Calculated properties

Crystal & Space group & Case & Functional & Remark & Result & experiment \\
\hline
Hg3MgTe6Zn2 & P3m1 & indium incorporated on the mercury sublattice (InHg) (site 1 of 3), 1 of 9 replaced & GGA-PBEsol & doubtful & substitutional energy 0.21 eV & - \\
GaAl4P4As & Imm2 & (100) surface, 5.8 Å film & TASK & - & electron affinity χ 4.72 eV & - \\
GePdTi & P6_3mc & - & GGA-PBEsol & - & volume per atom 15.6 A^3/atom & GePdTi (P-62m): volume = 15.52 Å³/atom (293 K, diffraction) \\
Au2BiIn2 (1 0 0) & Cmc2_1 & film thickness 6.4 Å & HISS & - & work function Φ 4.35 eV & - \\